Simulation summary

Calculations on Li1 Mg2 Tl1 in Fm-3m, no. 225 with r2SCAN meta-GGA yield an electron-phonon resistivity at 300 K of 29.3 μΩ cm. With r2SCAN meta-GGA, we obtain for Be2 La3 Mg2 Si4 in Pmmm, no. 47 an electron-phonon resistivity at 300 K of 52.1 μΩ cm. With r2SCAN meta-GGA, we obtain for Li2PtP in R3m an electron-phonon resistivity at 300 K of 19.6 μΩ cm. With DFT (PBEsol), we obtain for NbGaAl2 in I4/mmm an electron-phonon resistivity at 300 K of 15.8 μΩ cm. Calculations on hexagonal titanium diboride with DFT (PBEsol) yield an electron-phonon resistivity at 300 K of 6.4 μΩ cm. Experimentally, it has a resistivity of 6.7 μΩ cm (single crystal, 298 K, 16.5 and 90 deg orientation to growth axis). With r2SCAN meta-GGA, we obtain for Ra2RhH4 in I4/mmm an electron-phonon resistivity at 300 K of 19.2 μΩ cm. Calculations on NaAlGe in P4/nmm with DFT (PBEsol) yield an electron-phonon resistivity at 300 K of 134.1 μΩ cm. In the lab, it shows a resistivity of 300 μΩ cm (anti-PbFCl type, tetragonal, single crystal, in the basal plane, 300 K, four-terminal resistivity). With r2SCAN meta-GGA, we obtain for Al1 C2 Ge1 V4 in P-6m2, no. 187 an electron-phonon resistivity at 300 K of 17.9 μΩ cm. With DFT (PBEsol), we obtain for Be1 Ni2 Si1 in Fm-3m, no. 225 an electron-phonon resistivity at 300 K of 8.0 μΩ cm. Calculations on LiSb in P4/mmm with r2SCAN meta-GGA yield an electron-phonon resistivity at 300 K of 14.8 μΩ cm. Calculations on Al5 Ni2 Zr1 in I4/mmm, no. 139 with DFT (PBEsol) yield an electron-phonon resistivity at 300 K of 14.1 μΩ cm. Calculations on LaAl2Si2 in P-3m1 with DFT (PBEsol) yield an electron-phonon resistivity at 300 K of 19.1 μΩ cm. With r2SCAN meta-GGA, we obtain for Al4 Ca1 in I4/mmm, no. 139 an electron-phonon resistivity at 300 K of 23.2 μΩ cm. With r2SCAN meta-GGA, we obtain for Hf1 S1 Si1 in P4/nmm, no. 129 an electron-phonon resistivity at 300 K of 16.9 μΩ cm. Measurements on Hf1 S1 Si1 (P4/nmm) find a resistivity of 33 μΩ cm (PbFCl-type tetragonal, single crystal, in the basal plane, 300 K, electrical transport). Calculations on C2 Ir1 Y1 in Amm2, no. 38 with DFT (PBEsol) yield an electron-phonon resistivity at 300 K of 36.3 μΩ cm. With r2SCAN meta-GGA, we obtain for Ir1 P1 Rb1 in P4/nmm, no. 129 an electron-phonon resistivity at 300 K of 25.8 μΩ cm. With r2SCAN meta-GGA, we obtain for Ga1 Li1 Mg2 in Fm-3m, no. 225 an electron-phonon resistivity at 300 K of 26.3 μΩ cm. With DFT (PBEsol), we obtain for Y2BiPo in R-3m an electron-phonon resistivity at 300 K of 29.7 μΩ cm. Calculations on Ba1 Si1 Zn1 in P6_3/mmc, no. 194 with r2SCAN meta-GGA yield an electron-phonon resistivity at 300 K of 60.2 μΩ cm. Calculations on Au1 K1 Na1 in Fmmm, no. 69 with r2SCAN meta-GGA yield an electron-phonon resistivity at 300 K of 13.6 μΩ cm. Calculations on H4 Rh1 Y1 in Cmcm, no. 63 with DFT (PBEsol) yield an electron-phonon resistivity at 300 K of 22.1 μΩ cm. Calculations on ScHfTcPt in F-43m with r2SCAN meta-GGA yield an electron-phonon resistivity at 300 K of 9.0 μΩ cm. With DFT (PBEsol), we obtain for Nb1 Pb1 Se2 in P6_3/mmc, no. 194 an electron-phonon resistivity at 300 K of 37.1 μΩ cm. With DFT (PBEsol), we obtain for H4 Pd1 Rh1 in P4/mmm, no. 123 an electron-phonon resistivity at 300 K of 20.8 μΩ cm.